First-principles data

When KBiSn2O6 (P4mm) is calculated with DFT (LDA), the theoretical smallest direct gap is 1.640 eV.
We ran DD-r2SCANH on tetragonal InFrO2 (I-42d) (-1% uniaxial strain along [100]) and found that its theoretical smallest direct gap is 4.321 eV.
When orthorhombic Ba4SbCl5 (Immm) is calculated with DFT-r2SCAN, the theoretical smallest direct gap is 1.583 eV.
We ran DD-r2SCANH on tetragonal AlZn2LiO4 (I-42m) and found that its theoretical smallest direct gap is 5.931 eV.
We ran RS-DDH on tetragonal LiO (lithium peroxide) (P4_2/mnm) and found that its theoretical smallest direct gap is 8.049 eV. In experiments on LiO (P63/mmc), the optical gap is 3.0 eV (powder, 295 K, UV/Vis diffuse reflectance).
When monoclinic Si3GeC6 (Cm) is calculated with RS-DDH, the theoretical smallest direct gap is 1.788 eV.
We ran DFT (LDA) on trigonal Al4P2AsSb (P3m1) and found that its theoretical smallest direct gap is 0.420 eV.
When rhombohedral AuK4RbAs2 (R-3m) (on the lattice of RbK4AuSb2) is calculated with DFT-r2SCAN, the theoretical smallest direct gap is 0.826 eV.
We ran DFT-r2SCAN on Li4BaAs2 (R-3m) and found that its theoretical smallest direct gap is 1.584 eV.
We ran DFT-PBEsol on rhombohedral TaLaMg2O6 (R-3) and found that its theoretical smallest direct gap is 4.343 eV.
We ran TM on R-niobium pentoxide (+2% uniaxial strain along [010], other dimensions held) and found that its theoretical smallest direct gap is 2.998 eV. Experiment gives unstrained Nb2O5 (orthorhombic, Pbam) a band gap of 3.5 eV.
When zinc-blende gallium nitride (+4.5% shear strain between [110] and [001]) is calculated with DD-r2SCANH+SOC, the theoretical smallest direct gap is 3.286 eV. Experiment gives unstrained GaN (zincblende, F-43m) a band gap of 3.23 eV (298 K).
When rutile tin dioxide (P4_2/mnm) (+1.2% biaxial strain in the (110) plane) is calculated with DFT (LDA), the theoretical smallest direct gap is 0.743 eV. When unstrained SnO2 (rutile, P42/mnm) is measured, the band gap is 3.7 eV (0 K).
When tetragonal BiSrRb (P4/nmm) is calculated with DFT-r2SCAN, the theoretical smallest direct gap is 1.160 eV.
We ran vdW-DF2 on orthorhombic Sn2HfGeO8 (Cmm2) and found that its theoretical smallest direct gap is 0.612 eV.
We ran DD-RSH-CAM on hexagonal TeAsCl (P6_3mc) (+2.4% uniaxial strain along [1-100], other dimensions held) and found that its theoretical smallest direct gap is 1.750 eV.